Q: What does r²SCAN+rVV10 give for RbMnSbSe3 in Cmc21?
A: The V/N is 29.0 Å3/atom.

Q: What does r2SCAN give for rhombohedral KCu4Sb2 in R-3m, no. 166?
A: The V/N is 20.6 Å3/atom.

Task: estimate the r²SCAN+U result for orthorhombic Hf2VF10 in Pmmm, no. 47.
Answer: V/N 16.4 Å3/atom

Experimentally, La2GeI2 (P-3m1) has a volume of 37.29 Å³/atom (diffraction).
Task: estimate the r²SCAN+rVV10 result for La2GeI2 in Pmmn.
Answer: V/N 37.6 Å3/atom

Q: What does r2SCAN give for orthorhombic LaEuO2Se in Cmcm, no. 63?
A: The V/N is 19.9 Å3/atom.

Q: What does r2SCAN give for Zr3Ta5V16 in P3m1 (no spin)?
A: The V/N is 15.5 Å3/atom.

Task: estimate the r2SCAN result for monoclinic Hf5Rh4Au2Sn6 in Cm, no. 8.
Answer: V/N 22.2 Å3/atom

Q: What does r2SCAN give for tetragonal UFeAs2 in P4/nmm, no. 129?
A: The V/N is 18.8 Å3/atom.

Task: estimate the HSEsol result for rhombohedral Ba2AgIO6 in R-3, no. 148.
Answer: V/N 14.8 Å3/atom

Experimentally, EuH2 (Pnma) has a volume of 14.20 Å³/atom (diffraction).
Task: estimate the r2SCAN result for orthorhombic EuH2 (europium(II) hydride) in Pnma, no. 62.
Answer: V/N 13.4 Å3/atom

When LiO2 (Fm-3m) is measured, the volume is 8.59 Å³/atom (diffraction).
Q: What does r2SCAN give for LiO2 in Pnma?
A: The V/N is 9.0 Å3/atom.

Task: estimate the r2SCAN result for hexagonal SrMgPd3Ge in P-6m2, no. 187.
Answer: V/N 19.1 Å3/atom

Q: What does PBE give for KCrMoF7 in P21/m?
A: The V/N is 20.6 Å3/atom.

Task: estimate the r2SCAN result for TcRhGeAs in P21/m.
Answer: V/N 15.2 Å3/atom

Q: What does r2SCAN give for cubic RbPaS3 in Pm-3m, no. 221?
A: The V/N is 29.0 Å3/atom.

Task: estimate the r2SCAN result for tetragonal LuCo5Pt4 in I4/mmm, no. 139.
Answer: V/N 13.8 Å3/atom

Task: estimate the PBE result for tetragonal NdRu2BeGa2 in P4/mmm, no. 123.
Answer: V/N 17.0 Å3/atom

Task: estimate the r2SCAN result for orthorhombic Ca5Y2Ge2Si8 in Amm2, no. 38.
Answer: V/N 21.5 Å3/atom

When Cs2TeOF4 (Cmcm) is measured, the volume is 21.96 Å³/atom (diffraction).
Task: estimate the r2SCAN result for orthorhombic Cs2TeOF4 in Cmcm, no. 63.
Answer: V/N 21.9 Å3/atom

Task: estimate the r2SCAN result for monoclinic Na2CrMn3As3 in C2/c, no. 15.
Answer: V/N 19.6 Å3/atom

Q: What does r2SCAN give for KCN in Imm2?
A: The V/N is 22.6 Å3/atom.

As measured, LiFe5O8 (P4332) has a volume of 10.32 Å³/atom (diffraction).
Q: What does r²SCAN+U give for rhombohedral LiFe5O8 (lithium ferrite) in R3m, no. 160?
A: The V/N is 10.5 Å3/atom.

Q: What does r2SCAN give for cubic CoBe4Si in F-43m, no. 216?
A: The V/N is 8.3 Å3/atom.

Experimentally, Na3AlP2 (Ibam) has a volume of 22.63 Å³/atom (diffraction).
Task: estimate the r²SCANh result for Na3AlP2 in Ibam.
Answer: V/N 22.2 Å3/atom